fluorite CdF2 in Fm-3m by HSE06 → clamped-ion dielectric permittivity ε(∞) 2.51 [observed: electronic permittivity = 2.4 (fluorite, 80 K)]
monoclinic Rb2Zn3Se4O12 in #14 by r2SCAN → V/N 17.7 Å³ per atom [observed: volume = 17.32 Å³/atom (293 K, diffraction)]